Computed values

rhombohedral Sc2InGaO6 (space group R3) | SevenNet-0 (machine-learned potential) | formation energy: -2.62 eV per atom
monoclinic WMo3 (space group P2/m) | DFT (r2SCAN) | density of states within about 0.2 eV of the Fermi level: 0.519 states/eV per atom
cryolite-type Na3LuF6 | DFT (r2SCAN) | volume: 13.6 Å³ per atom
orthorhombic Pt3Fe (space group Cmmm), +3% biaxial strain in the (001) plane | DFT (PBEsol) | density of states within about 0.2 eV of the Fermi level: 1.046 states/eV per atom | spin polarisation near the Fermi level: -35.08 % | largest spin moment on one atom: 3.140 μB | energy relative to the unstrained cell: 34.94 meV/atom | mean in-plane stress, positive in tension: 12.60 GPa; vs measured: Pt3Fe (Pm-3m): ordered moment = 3.3 μB (for Fe, in the phase with alternating ferromagnetic (110) sheets, on a bulk sample)
orthorhombic HfMnSi2 (space group Pmn2_1) | PET-OMat-S (machine-learned potential) | lowest optical phonon at the zone centre (negative if imaginary): 115.8 cm⁻¹
tetragonal HfZrSi2S8 (space group I-4m2) | DFT (PBE) | volume: 21.2 Å³ per atom
orthorhombic zirconium oxide (ZrO2) (space group Pnma) | PET-OMAD-S (machine-learned potential) | volume: 20.9 Å³ per atom; vs measured: ZrO2 (P21/c): volume = 11.72 Å³/atom (diffraction)
monoclinic Ti4MoAl3 (space group Cm), -3% biaxial strain in the (100) plane | DFT (PBEsol) | volume: 15.5 Å³ per atom
monoclinic Al4P3As (space group Cm), +3.6% biaxial strain in the (001) plane | DFT (PBE) | longest distance from P to its first shell of neighbours: 2.449 Å | strain normal to the (001) plane: -2.773 %
tetragonal TiGa (space group P4/nmm), on the lattice of TiAl | DFT (PBEsol) | density of states within about 0.2 eV of the Fermi level: 0.919 states/eV per atom | mean Fermi velocity: 2.685 10⁵ m/s
rhombohedral FeNiSi2O6 (space group R-3), +2% biaxial strain in the (0001) plane | MACE-MPA-0 (machine-learned potential) | energy relative to the unstrained cell: 7.223 meV/atom | mean in-plane stress, positive in tension: 5.088 GPa
B2 RuAl (space group Pm-3m) | DFT (PBEsol) | density: 8.038 g/cm³ | mean distance to the nearest neighbour: 2.580 Å | lattice constant a: 2.980 Å | mean distance from the Ru site to its 8 nearest neighbours: 2.580 Å; vs measured: density = 7.95 g/cm³ (B2), a = 2.992 Å (quoted from Fleischer et al.)